Simulation summary

formula	space group	system	expt.	functional	average volume per atom [Å³ per atom]
calcium dicarbide (CaC2)	I4/mmm	-	CaC2 (P-1): volume 16.32 Å³/atom (diffraction)	DFT-PBE	16.1
alpha-elemental tin	-	at 2 GPa	Sn (Fd-3m) at ambient pressure: volume 34.19 Å³/atom (diffraction)	DFT-PBEsol	33.5
BaHgO2	R-3m	-	BaHgO2 (P6322): volume 20.59 Å³/atom (diffraction)	DFT-r2SCAN	23.9
In2AlAsSb2	I-4m2	-	-	DFT-PBEsol	30.6
Sc2CuAu	P4/mmm	-	-	PET-MAD-S 1.6 (machine-learned potential)	18.4
B2 cobalt monoaluminide	-	-1.6% biaxial strain parallel to (001)	-	DFT-r2SCAN	11.0
zircon-type scandium(III) phosphate	-	-	volume 10.43 Å³/atom (diffraction)	DFT-PBE	10.8
B2 AuY	-	-	volume 22.54 Å³/atom (diffraction)	DFT-PBE	23.4
MgCdTe2	P3m1	-	-	DFT-PBE	35.4
tetragonal palladium monoxide	-	-	volume 12.23 Å³/atom (diffraction)	DFT-PBE	13.0
rutile GeO2	P42/mnm	+0.5% biaxial strain in the (001) plane	unstrained GeO2 (P42/mnm): volume 9.26 Å³/atom (diffraction)	DFT-r2SCAN	9.5
CuZnSTe	R3m	-	-	DFT-PBEsol	21.5
Hf2Pd	I4/mmm	-	volume 19.48 Å³/atom (diffraction)	DFT-PBE	19.6
fluorite-type lutetium dihydride	-	-	volume 10.62 Å³/atom (diffraction)	MACE-MPA-0 (machine-learned potential)	10.5
face-centered cubic elemental barium	-	-	Ba (Im-3m): volume 63.44 Å³/atom (300 K, diffraction)	PET-OMAD-S (machine-learned potential)	58.6
Tc	Fm-3m	-	Tc (P63/mmc): volume 14.30 Å³/atom (diffraction)	DFT-r2SCAN	14.2